DFT results

At the DFT-r2SCAN level, Ag2HfS2Se [C2/m] (+1% uniaxial strain along [010]) shows a volume of 22.8 Å³/atom.
At the mBEEF level, NiWP2 [P63/mmc] shows a volume of 13.2 Å³/atom.
According to DFT-PBEsol, Al4N3P [R3m] has a volume of 12.4 Å³/atom.
According to DFT-PBEsol, Cu2SnP2 [P-3m1, #164] has a volume of 16.5 Å³/atom.
According to DFT-PBEsol, Ti2VSi3 [Amm2] (-0.5% biaxial strain in the (010) plane) has a volume of 13.6 Å³/atom.
According to DFT-r2SCAN, V6MnCo [Cmmm, #65] (at 7.5 gigapascals) has a volume of 11.8 Å³/atom.
According to MACE-MPA-0 (machine-learned potential), BeAu2SiTe4 [I-42m, #121] has a volume of 28.4 Å³/atom.
According to DFT-PBEsol, Ba3Ag2P4 [C2/m, #12] has a volume of 24.2 Å³/atom.
At the PET-OMat-S (machine-learned potential) level, Pt5Mn [P4/mmm, #123] (remark: not the ground state) shows a volume of 15.3 Å³/atom.
At the DFT-r2SCAN level, LaRuCoSi2 [I-4m2] shows a volume of 17.0 Å³/atom.
At the DFT-HSE06 level, Zn5CdSiO8 [Immm, #71] shows a volume of 10.6 Å³/atom.
At the DFT-HSE06 level, Y2ScIrAl3Sn2 [Amm2, #38] shows a volume of 20.9 Å³/atom.
At the DFT-r2SCAN level, Cs4SnO4 [C2/m, #12] shows a volume of 26.0 Å³/atom. In experiments on Cs4SnO4 (P21/c), the volume is 25.88 Å³/atom (diffraction).
At the DFT-r2SCAN level, Al5N2PAs2 [R3m, #160] (R3m ordering, 40% unlike pairs) shows a volume of 17.0 Å³/atom.
At the DFT-r2SCAN level, Hf2InP [P63/mmc, #194] ((0001) plane strained biaxially by +1.5%) shows a volume of 20.8 Å³/atom.
According to WC, ZnSe [I4/m] has a volume of 27.6 Å³/atom. Experiment gives ZnSe (F-43m) a volume of 22.76 Å³/atom (diffraction).
At the PET-MAD-S 1.6 (machine-learned potential) level, Ba2ZnSO6 [R-3m, #166] shows a volume of 12.4 Å³/atom.
According to DFT-PBEsol, Zr2GeC MAX phase has a volume of 16.1 Å³/atom.
At the PET-OMat-S (machine-learned potential) level, TiW2NiSi4 [Pm, #6] (remark: doubtful: it relaxed to a cell whose proportions differ from the given one's by over 8%) shows a volume of 13.9 Å³/atom.
According to EAM (force field), Co7Ni5 [Pmm2] (+1% uniaxial strain along [001]) has a volume of 11.1 Å³/atom.
At the DFT-r2SCAN level, CaPdP [P63/mmc] (+1% biaxial strain in the (10-10) plane) shows a volume of 20.2 Å³/atom.
At the DFT-PBEsol level, Ba3Y4O9 [R3, #146] ((10-10) plane strained biaxially by +1%) shows a volume of 16.9 Å³/atom.
At the DFT-r2SCAN level, UAl3 [Pm-3m, #221] (+1.5% uniaxial strain parallel to [001]) (remark: not the ground state) shows a volume of 19.9 Å³/atom. As measured, unstrained UAl3 (Pm-3m) has a volume of 19.23 Å³/atom (diffraction).
According to MS2, MgZrO3 [P4mm, #99] has a volume of 14.1 Å³/atom.
According to DFT-HSE06, Hf2ZrTi3Sn3 [Amm2, #38] has a volume of 20.4 Å³/atom.
According to DFT-PBEsol, Cu6ZnGa [P-6m2, #187] has a volume of 12.0 Å³/atom.
At the SCAN level, NbRu2Zn [Fm-3m, #225] shows a volume of 14.4 Å³/atom.
At the r2SCAN+rVV10 level, SiTe [Cmc21, #36] (+0.75% uniaxial strain parallel to [001]) shows a volume of 28.9 Å³/atom.
According to DFT-PBEsol, V2Ti2O7 [C2/m, #12] has a volume of 11.9 Å³/atom.
According to DFT-PBEsol, AgCuAuSn [Pmmm, #47] has a volume of 16.9 Å³/atom.
According to PET-OMat-S (machine-learned potential), LaV2O6 [C2/m] (+1.5% biaxial strain in the (010) plane) has a volume of 16.8 Å³/atom.
According to MACE-MPA-0 (machine-learned potential), Ge2Si11C [Imm2, #44] (at 3 gigapascals) has a volume of 18.6 Å³/atom.